{"compound": "Pd3Al", "space_group": "I4/mcm", "method": "EAM (force field)", "remark": "doubtful", "longitudinal speed of sound in a polycrystal [km/s]": 4.713, "transverse speed of sound in a polycrystal [km/s]": 2.138, "elastic Debye temperature [K]": 289.9}
{"compound": "cubic NaCdP", "space_group": "F-43m, cubic", "method": "r²SCAN", "longitudinal speed of sound in a polycrystal [km/s]": 4.650, "transverse speed of sound in a polycrystal [km/s]": 2.689, "elastic Debye temperature [K]": 319.0}
{"compound": "BaSrMn2F12", "space_group": "R-3m", "method": "r²SCAN", "longitudinal speed of sound in a polycrystal [km/s]": 4.723, "transverse speed of sound in a polycrystal [km/s]": 2.501, "elastic Debye temperature [K]": 353.5}
{"compound": "tetragonal Ba3SrIn4P4", "space_group": "I4mm, tetragonal", "method": "PBEsol", "longitudinal speed of sound in a polycrystal [km/s]": 3.581, "transverse speed of sound in a polycrystal [km/s]": 2.037, "elastic Debye temperature [K]": 215.3}
{"compound": "In2AlGa3P4As2", "space_group": "C2", "method": "GFN1-xTB (tight binding)", "longitudinal speed of sound in a polycrystal [km/s]": 4.998, "transverse speed of sound in a polycrystal [km/s]": 2.641, "elastic Debye temperature [K]": 306.7}
{"compound": "SnGe3Si3C", "space_group": "Pm", "method": "SevenNet-l3i5 (machine-learned potential)", "longitudinal speed of sound in a polycrystal [km/s]": 5.145, "transverse speed of sound in a polycrystal [km/s]": 2.704, "elastic Debye temperature [K]": 329.2}
{"compound": "cubic Ra2Sn", "space_group": "Fm-3m, cubic", "method": "PET-MAD-S 1.6 (machine-learned potential)", "longitudinal speed of sound in a polycrystal [km/s]": 2.480, "transverse speed of sound in a polycrystal [km/s]": 1.484, "elastic Debye temperature [K]": 131.0}
{"compound": "FeGe", "space_group": "Pm-3m", "method": "MACE-MPA-0 (machine-learned potential)", "longitudinal speed of sound in a polycrystal [km/s]": 5.725, "transverse speed of sound in a polycrystal [km/s]": 2.825, "elastic Debye temperature [K]": 415.9, "experiment": "FeGe (cubic B20, P213): Debye temperature 390 K (single crystal, calorimetric, low-temperature specific heat)"}
{"compound": "Na3LiMn2Br4Cl4", "space_group": "Pm", "method": "PBEsol", "longitudinal speed of sound in a polycrystal [km/s]": 3.176, "transverse speed of sound in a polycrystal [km/s]": 1.816, "elastic Debye temperature [K]": 205.6}
{"compound": "rock-salt strontium polonide", "method": "r²SCAN", "longitudinal speed of sound in a polycrystal [km/s]": 3.063, "transverse speed of sound in a polycrystal [km/s]": 1.796, "elastic Debye temperature [K]": 172.8}
{"compound": "orthorhombic IrIn2BiO8", "space_group": "Cmmm, orthorhombic", "method": "PBEsol", "remark": "not the ground state", "longitudinal speed of sound in a polycrystal [km/s]": 5.452, "transverse speed of sound in a polycrystal [km/s]": 2.775, "elastic Debye temperature [K]": 396.5}
{"compound": "cubic BaCaY4O8", "space_group": "F-43m, cubic", "method": "PBEsol", "longitudinal speed of sound in a polycrystal [km/s]": 5.921, "transverse speed of sound in a polycrystal [km/s]": 2.869, "elastic Debye temperature [K]": 377.8}
{"compound": "LaY3Sn4", "space_group": "Cm", "method": "PBEsol", "longitudinal speed of sound in a polycrystal [km/s]": 4.184, "transverse speed of sound in a polycrystal [km/s]": 2.300, "elastic Debye temperature [K]": 252.2}
{"compound": "cubic WRu12", "space_group": "Im-3, cubic", "method": "PET-OMat-S (machine-learned potential)", "longitudinal speed of sound in a polycrystal [km/s]": 5.505, "transverse speed of sound in a polycrystal [km/s]": 2.461, "elastic Debye temperature [K]": 338.9}
{"compound": "rhombohedral BaSr3O3", "space_group": "R3m, rhombohedral", "method": "N12", "longitudinal speed of sound in a polycrystal [km/s]": 3.868, "transverse speed of sound in a polycrystal [km/s]": 1.833, "elastic Debye temperature [K]": 204.3}
{"compound": "monoclinic Sn4SeSTe2", "space_group": "Pm, monoclinic", "method": "PBEsol", "longitudinal speed of sound in a polycrystal [km/s]": 3.080, "transverse speed of sound in a polycrystal [km/s]": 1.773, "elastic Debye temperature [K]": 192.5}